Simulation summary

Task: estimate the DFT (LDA) result for ordered Sc0.5In0.5N (R-3m) ((0001) plane strained biaxially by -3.6%).
Answer: strain energy 47.26 meV per atom and average of the two in-plane principal stresses (tension taken as positive) -18.97 GPa

In the lab, unstrained CdZnSe2 (alloy, F-43m) shows a band gap of 2.1 eV (experimental value quoted from Adachi's 2009 compilation).
Task: estimate the HSE06@PBE result for CdZnSe2 (R3m) (+3% biaxial strain in the (0001) plane).
Answer: calculated lowest direct bandgap 1.480 eV

Task: estimate the DFT-r2SCAN result for Sn2GeTe3 (P-3m1) ((11-20) plane strained biaxially by -2%) (remark: doubtful).
Answer: strain energy 7.614 meV per atom

Q: What does DFT-PBEsol give for ZrSn2N4 (P21/m) (at 5 GPa)?
A: The calculated energy band gap is 1.12 eV.